## MoVS4, sheet, +2% uniaxial strain in its plane, at right angles to a shortest lattice vector
r²SCAN results
work function: 6.14 eV

## CuGaO2 (copper gallium oxide) in R3m, No. 160
PBEsol results
volume per atom: 11.9 Å³ per atom
observed: CuGaO2 (R-3m): volume 11.32 Å³/atom (diffraction)

## CaIn2BiP (calcium indium bismuth phosphide) in P63mc, No. 186
PBE+D4 results
computed bandgap: 0.00 eV

## pyrochlore Bi2Sn2O7, (001) in-plane biaxial strain of +4.5%
WC results
CBM effective mass: 0.40 m_0

## Ga5As2Sb3 in R3m, -1.5% uniaxial strain along [0001]
PBE results
a-axis lattice constant: 4.285 angstrom
unit-cell edge length c: 51.41 angstrom
density: 5.263 g cm⁻³
⟨dNN⟩: 2.568 angstrom
shortest center-to-vertex distance in the As coordination polyhedron: 2.468 angstrom
longest center-to-vertex distance in the As coordination polyhedron: 2.576 angstrom

## Sc2InN3 (scandium indium nitride) in I4/mmm, No. 139
GW (G0W0@PBE) results
computed direct gap Eg,dir: 1.579 eV

## Au-Ag-In compound AuAgIn6 in R-3m, No. 166
LAK results
mean density of states in a window of roughly ±0.2 eV centred on EF: 0.406 states/eV per atom

## ordered Sc0.5In0.5N in Pm, No. 6, uniaxial strain ∥ [100]: -1.5%
PBEsol results
longest center-to-vertex distance in the N coordination polyhedron: 2.345 angstrom
mean transverse strain ε_trans: 0.371 %

## CaAu2ZrS4 (calcium gold zirconium sulfide) in Pc, No. 7
PBEsol results
computed bandgap: 1.15 eV

## ordered Ge0.5Si0.5O2 in Cmmm, No. 65, [001]–[100] shear strain: +3.38%
rigid-ion Morse (force field) results
lowest zone-center optical phonon frequency (negative if imaginary): 186.8 cm^-1

## LaScO3 (lanthanum scandium oxide) in P3m1, No. 156, under an applied pressure of 4 GPa
rSCAN results
computed direct gap Eg,dir: 4.347 eV
observed: LaScO3 (Pnma) at ambient pressure: band gap 6.0 eV (onset of optical conductivity)

## NiAs-type CrTe in P63/mmc, No. 194, (0001) in-plane biaxial strain of -1%
r²SCAN results
mean density of states in a window of roughly ±0.2 eV centred on EF: 0.426 states/eV per atom
avg. Fermi velocity vF: 4.178 10⁵ m/s
degree of spin polarisation around EF: 42.82 %
max. atomic spin moment ms: 3.787 μB
observed: unstrained CrTe (NiAs type, P63/mmc): ordered moment 2.45 μB (for Cr)